{"formula": "BaCaCdSb2", "sg": "Cmc21", "xc": "r²SCAN+rVV10", "pressure coefficient of the band gap dE_g/dP [meV/GPa]": -61.6, "computed volumetric deformation potential of the energy gap [eV]": 2.36, "computed logarithmic volume derivative of the minimum direct bandgap [eV]": 1.92, "inverse volume compressibility [GPa]": 38.3}
{"formula": "Ca3Si4P6", "sg": "P21/m", "xc": "r2SCAN meta-GGA", "pressure coefficient of the band gap dE_g/dP [meV/GPa]": -33.0, "computed volumetric deformation potential of the energy gap [eV]": 1.93, "computed logarithmic volume derivative of the minimum direct bandgap [eV]": 1.82, "inverse volume compressibility [GPa]": 58.3}
{"formula": "KIO3", "sg": "R3c", "xc": "r2SCAN meta-GGA", "pressure coefficient of the band gap dE_g/dP [meV/GPa]": -89.3, "computed volumetric deformation potential of the energy gap [eV]": 2.15, "computed logarithmic volume derivative of the minimum direct bandgap [eV]": 2.15, "inverse volume compressibility [GPa]": 24.1}
{"formula": "Ba6Y2Ti4O17", "sg": "P63/mmc", "xc": "r2SCAN meta-GGA", "pressure coefficient of the band gap dE_g/dP [meV/GPa]": 10.8, "computed volumetric deformation potential of the energy gap [eV]": -1.21, "computed logarithmic volume derivative of the minimum direct bandgap [eV]": -1.21, "inverse volume compressibility [GPa]": 112}
{"formula": "chalcopyrite LiInTe2", "sg": "I-42d", "xc": "r²SCAN+rVV10", "pressure coefficient of the band gap dE_g/dP [meV/GPa]": 88.9, "computed volumetric deformation potential of the energy gap [eV]": -2.47, "computed logarithmic volume derivative of the minimum direct bandgap [eV]": -2.47, "inverse volume compressibility [GPa]": 27.8}
{"formula": "Sr2La2O5", "sg": "Cmce", "xc": "r2SCAN meta-GGA", "pressure coefficient of the band gap dE_g/dP [meV/GPa]": 7.8, "computed volumetric deformation potential of the energy gap [eV]": -0.86, "computed logarithmic volume derivative of the minimum direct bandgap [eV]": -0.95, "inverse volume compressibility [GPa]": 109}
{"formula": "1T-TiS2", "sg": "P-3m1", "xc": "r²SCAN+rVV10", "pressure coefficient of the band gap dE_g/dP [meV/GPa]": -56.8, "computed volumetric deformation potential of the energy gap [eV]": 1.84, "computed logarithmic volume derivative of the minimum direct bandgap [eV]": 0.46, "inverse volume compressibility [GPa]": 32.4, "expt.": "bulk modulus = 45.9 GPa (by x-ray diffraction under pressure)"}
{"formula": "MgNiCo3O8", "sg": "R-3m", "xc": "r²SCAN+U", "pressure coefficient of the band gap dE_g/dP [meV/GPa]": -35.6, "computed volumetric deformation potential of the energy gap [eV]": 3.57, "computed logarithmic volume derivative of the minimum direct bandgap [eV]": 3.42, "d ln μ/d ln V of the magnetic moment μ": 0.80, "inverse volume compressibility [GPa]": 100}
{"formula": "RbK2LuV2O8", "sg": "P-3m1", "xc": "r2SCAN meta-GGA", "pressure coefficient of the band gap dE_g/dP [meV/GPa]": 6.3, "computed volumetric deformation potential of the energy gap [eV]": -0.33, "computed logarithmic volume derivative of the minimum direct bandgap [eV]": 0.18, "inverse volume compressibility [GPa]": 52.1}
{"formula": "ZnMnGa4S8", "sg": "C2", "xc": "r2SCAN meta-GGA", "pressure coefficient of the band gap dE_g/dP [meV/GPa]": 68.8, "computed volumetric deformation potential of the energy gap [eV]": -3.27, "computed logarithmic volume derivative of the minimum direct bandgap [eV]": -3.27, "d ln μ/d ln V of the magnetic moment μ": 0.04, "inverse volume compressibility [GPa]": 47.6}
{"formula": "SrGa2As2", "sg": "P2/m", "xc": "r2SCAN meta-GGA", "pressure coefficient of the band gap dE_g/dP [meV/GPa]": 52.1, "computed volumetric deformation potential of the energy gap [eV]": -2.95, "computed logarithmic volume derivative of the minimum direct bandgap [eV]": -2.95, "inverse volume compressibility [GPa]": 56.6}
{"formula": "Y6MnSi2S14", "sg": "P3", "xc": "r2SCAN meta-GGA", "pressure coefficient of the band gap dE_g/dP [meV/GPa]": -37.9, "computed volumetric deformation potential of the energy gap [eV]": 2.70, "computed logarithmic volume derivative of the minimum direct bandgap [eV]": 2.60, "d ln μ/d ln V of the magnetic moment μ": 0.02, "inverse volume compressibility [GPa]": 71.4}
{"formula": "Sr2Sn3O8", "sg": "C2/m", "xc": "r2SCAN meta-GGA", "pressure coefficient of the band gap dE_g/dP [meV/GPa]": 46.6, "computed volumetric deformation potential of the energy gap [eV]": -5.22, "computed logarithmic volume derivative of the minimum direct bandgap [eV]": -6.12, "inverse volume compressibility [GPa]": 112}
{"formula": "ZnSb2F8", "sg": "C2/m", "xc": "r²SCAN+rVV10", "pressure coefficient of the band gap dE_g/dP [meV/GPa]": 3.8, "computed volumetric deformation potential of the energy gap [eV]": -0.15, "computed logarithmic volume derivative of the minimum direct bandgap [eV]": -0.39, "inverse volume compressibility [GPa]": 39.7}
{"formula": "SiO2", "sg": "Cc", "xc": "r2SCAN meta-GGA", "pressure coefficient of the band gap dE_g/dP [meV/GPa]": 122, "computed volumetric deformation potential of the energy gap [eV]": -2.35, "computed logarithmic volume derivative of the minimum direct bandgap [eV]": -2.35, "inverse volume compressibility [GPa]": 19.3, "expt.": "SiO2 (phase not stated): bulk modulus = 38 GPa (silica)"}
{"formula": "C5H5CuN6O", "sg": "P21/c", "xc": "r²SCAN+rVV10", "pressure coefficient of the band gap dE_g/dP [meV/GPa]": -30.3, "computed volumetric deformation potential of the energy gap [eV]": 0.53, "inverse volume compressibility [GPa]": 17.6}
{"formula": "Mg2VN3", "sg": "C2/c", "xc": "r2SCAN meta-GGA", "pressure coefficient of the band gap dE_g/dP [meV/GPa]": -1.2, "computed volumetric deformation potential of the energy gap [eV]": 0.19, "computed logarithmic volume derivative of the minimum direct bandgap [eV]": -0.87, "inverse volume compressibility [GPa]": 160}
{"formula": "Ba2Y2O5", "sg": "C2/m", "xc": "r2SCAN meta-GGA", "pressure coefficient of the band gap dE_g/dP [meV/GPa]": -10.3, "computed volumetric deformation potential of the energy gap [eV]": 1.09, "computed logarithmic volume derivative of the minimum direct bandgap [eV]": 1.08, "inverse volume compressibility [GPa]": 106}
{"formula": "C24H24I2S2Si2", "sg": "P-1", "xc": "r²SCAN+rVV10", "pressure coefficient of the band gap dE_g/dP [meV/GPa]": -207, "computed volumetric deformation potential of the energy gap [eV]": 2.12, "computed logarithmic volume derivative of the minimum direct bandgap [eV]": -1.35, "inverse volume compressibility [GPa]": 10.3}
{"formula": "C9H14AgN5S3", "sg": "P63/m", "xc": "r²SCAN+rVV10", "pressure coefficient of the band gap dE_g/dP [meV/GPa]": -33.1, "computed volumetric deformation potential of the energy gap [eV]": 0.82, "computed logarithmic volume derivative of the minimum direct bandgap [eV]": 0.82, "inverse volume compressibility [GPa]": 24.8}
{"formula": "ZnAu2(CN)8·8H2O", "sg": "P-1", "xc": "r²SCAN+rVV10", "pressure coefficient of the band gap dE_g/dP [meV/GPa]": -131, "computed volumetric deformation potential of the energy gap [eV]": 2.17, "computed logarithmic volume derivative of the minimum direct bandgap [eV]": 2.19, "inverse volume compressibility [GPa]": 16.6}
{"formula": "Li2AcRhH8", "sg": "P-3m1", "xc": "r2SCAN meta-GGA", "pressure coefficient of the band gap dE_g/dP [meV/GPa]": 13.4, "computed volumetric deformation potential of the energy gap [eV]": -0.69, "computed logarithmic volume derivative of the minimum direct bandgap [eV]": 2.27, "inverse volume compressibility [GPa]": 51.3}
{"formula": "TlSbF4", "sg": "P21/c", "xc": "r2SCAN meta-GGA", "pressure coefficient of the band gap dE_g/dP [meV/GPa]": 8.4, "computed volumetric deformation potential of the energy gap [eV]": -0.15, "computed logarithmic volume derivative of the minimum direct bandgap [eV]": 1.22, "inverse volume compressibility [GPa]": 18.0}
{"formula": "Ca3BiP", "sg": "Pm-3m", "xc": "r²SCAN+rVV10", "pressure coefficient of the band gap dE_g/dP [meV/GPa]": 65.5, "computed volumetric deformation potential of the energy gap [eV]": -2.69, "computed logarithmic volume derivative of the minimum direct bandgap [eV]": -2.69, "inverse volume compressibility [GPa]": 41.0}